DFT results

DFT (PBEsol) gives FeSO4 in Pnma (+3% uniaxial strain along [001]) a magnetic moment per atom of 0.67 μ_B/atom.

Experiment gives Ba2CoWO6 (Fm-3m) a saturation moment per atom of 0.21 μB (in a saturating field, 1.6 K, pulsed-field magnetization). r2SCAN meta-GGA predicts that Ba2CoWO6 in Fm-3m has a magnetic moment per atom of 0.30 μ_B/atom.

rVV10 gives BaNi<sub>2</sub>PAs in P4mm, No. 99 (collinear AFM, moments changing sign from one (110) plane to the next) a magnetic moment per atom of 0.00 μ_B/atom.

DFT-LDA gives Fe<sub>2</sub>Co<sub>3</sub>Cu<sub>3</sub> in P4mm, No. 99 a magnetic moment per atom of 1.21 μ_B/atom.

DFT (PBEsol) predicts that Eu<sub>2</sub>HgIn in Fm-3m, No. 225 has a magnetic moment per atom of 3.49 μ_B/atom.

revTPSS gives CrVO4 in I41md a magnetic moment per atom of 0.50 μ_B/atom.

PBE+U gives SrMn<sub>4</sub>O<sub>7</sub> in C2/c, No. 15 a magnetic moment per atom of 1.33 μ_B/atom.

PBE+D3(BJ) gives CuScPCl in R3m, No. 160 (keeping the CuScAsCl lattice) a magnetic moment per atom of 0.11 μ_B/atom.

DFT (PBE) predicts that BaMnSb2 in I4/mmm (at 0.5 GPa) has a magnetic moment per atom of 0.00 μ_B/atom.

When FeCoPtNi (alloy, Fm-3m) is measured, the saturation moment per atom is 1.452 μB (50 K, isothermal magnetization). PW91 predicts that FeCoPtNi in Pmmm, No. 47 has a magnetic moment per atom of 1.40 μ_B/atom.

LAK predicts that Mn<sub>3</sub>SSe<sub>2</sub> in C2/m, No. 12 has a magnetic moment per atom of 0.00 μ_B/atom.

r²SCAN+rVV10 gives TaWCo<sub>4</sub> in F-43m, No. 216 (magnetic ordering: ferromagnetic) a magnetic moment per atom of 1.19 μ_B/atom.

r²SCAN+rVV10 gives Hf<sub>2</sub>TiCrN<sub>4</sub> in P2/m, No. 10 a magnetic moment per atom of 0.24 μ_B/atom.

Experiment gives LiCoPO4 (Pnma) a saturation moment per atom of 0.5143 μB (olivine, orthorhombic, along b, pulsed-field magnetization). DFT (PBE) gives LiCoPO4 in Pnma a magnetic moment per atom of 0.43 μ_B/atom.

DFT (PBEsol) predicts that Co<sub>5</sub>Cu in P-6m2, No. 187 ((0001) biaxial strain, ε = +3%) has a magnetic moment per atom of 1.35 μ_B/atom.

vdW-DF gives MnAu in Pm-3m, No. 221 (uniaxial strain ε = -0.5% along [001]) a magnetic moment per atom of 0.00 μ_B/atom.

PBE+D3(BJ) predicts that InVP2Cl2 in Pm has a magnetic moment per atom of 0.33 μ_B/atom.

WC gives MnFe2 in P-3m1 a magnetic moment per atom of 1.67 μ_B/atom.

PBE+U predicts that Sr<sub>3</sub>CaV<sub>2</sub>O<sub>9</sub> in P-62c, No. 190 has a magnetic moment per atom of 0.00 μ_B/atom.

HSE06 hybrid DFT predicts that Pb<sub>2</sub>BiVO<sub>6</sub> in P4/mmm, No. 123 (pressure: 3 GPa) (remark: not the ground state) has a magnetic moment per atom of 0.11 μ_B/atom.

HSE06 hybrid DFT predicts that H<sub>4</sub>MnO<sub>2</sub>Br<sub>2</sub> in C2/m, No. 12 (uniaxial ε_[010] = +3%, ε<sub>⊥</sub> = 0) (remark: not the ground state) has a magnetic moment per atom of 0.56 μ_B/atom.

DFT-LDA gives Y<sub>2</sub>CoAg in P4/mmm, No. 123 a magnetic moment per atom of 0.05 μ_B/atom.

DFT (PBEsol) gives MgMn<sub>6</sub>Sn<sub>6</sub> in P6/mmm, No. 191 (+2% equibiaxial strain in (0001), other strain components zero) a magnetic moment per atom of 1.04 μ_B/atom.

HSE06 hybrid DFT gives ferberite (FeWO<sub>4</sub>) in P2/c, No. 13 (magnetic ordering: ferromagnetic) a magnetic moment per atom of 0.67 μ_B/atom.

DFT (PBEsol) gives FePtNi<sub>2</sub> in Pmmm, No. 47 ((001) biaxial strain, ε = +1.6%) a magnetic moment per atom of 1.08 μ_B/atom.

DFT (PBE) predicts that Sr<sub>3</sub>V<sub>7</sub>B<sub>2</sub> in P6<sub>3</sub>/mmc, No. 194 has a magnetic moment per atom of 0.28 μ_B/atom.

PBE+U predicts that EuNi2Ga3 in Cmcm has a magnetic moment per atom of 1.19 μ_B/atom.

DFT (PBE) predicts that K<sub>2</sub>LiFeF<sub>6</sub> in P-3m1, No. 164 has a magnetic moment per atom of 0.50 μ_B/atom.

DFT (PBEsol) gives Sr<sub>2</sub>TiRuO<sub>6</sub> in P4/mmm, No. 123 a magnetic moment per atom of 0.06 μ_B/atom.

r2SCAN meta-GGA gives TlCoTiF<sub>7</sub> in Cmcm, No. 63 a magnetic moment per atom of 0.30 μ_B/atom.

DFT (PBEsol) predicts that MgCuAl<sub>4</sub>O<sub>8</sub> in F-43m, No. 216 (uniaxial strain ε = +2% along [001]) has a magnetic moment per atom of 0.07 μ_B/atom.

TPSS predicts that Mn<sub>2</sub>Fe<sub>4</sub>CdGe in R-3m, No. 166 has a magnetic moment per atom of 1.44 μ_B/atom.